DFT results

| compound | symmetry | case | theory | remark | result | experiment |
|---|---|---|---|---|---|---|
| ordered NaTaSe<sub>0.5</sub>S<sub>1.5</sub> | P3m1, No. 156 | - | HSE | - | calculated smallest direct gap 1.690 eV; hole mass (harmonic mean over directions) 0.562 m_e | - |
| Mn<sub>2</sub>Ga<sub>2</sub>Ge | P-3m1, No. 164 | (10-10) surface plane, 7.1 Å film | GGA-PBEsol | - | surface energy 1.7 J/m² | - |
| Zr5Si3N | P63/mcm | Nb substituting for Zr (8-fold site), 1 in 20 | r2SCAN+D3(BJ) | - | substitution energy 0.0 eV | - |
| reidite (ZrSiO<sub>4</sub>) | - | silicon-site iridium, 25% Ir | HSE | doubtful | calculated widest gap near the Fermi level 1.756 eV | undoped ZrSiO4 (I41/amd): band gap = 7.1 eV (estimate from synchrotron-excited luminescence spectra) |
| Cu<sub>5</sub>Al | P-62m, No. 189 | (10-10) surface plane, 15.3 Å film | HSE | - | density of states within about 0.2 eV of the Fermi level 0.257 states/eV per atom | - |
| ordered Sc<sub>0.4</sub>Ga<sub>0.2</sub>Al<sub>0.4</sub>N | R-3m, No. 166 | - | MGGAC | - | calculated widest gap near the Fermi level 1.877 eV; calculated gap between filled and empty levels 1.877 eV | - |
| Zr<sub>3</sub>N<sub>2</sub> | R-3c, No. 167 | neutral vacancy on the nitrogen sublattice, 30-atom cell | GGA-PBEsol | - | density of states within about 0.4 eV of the Fermi level 0.562 states/eV per atom | - |
| In<sub>2</sub>Sb<sub>4</sub>S<sub>8</sub>ClF | Cm, No. 8 | - | SOGGA11 | doubtful: it includes the strain energy of another functional's geometry | energy of formation -0.4 eV per atom | - |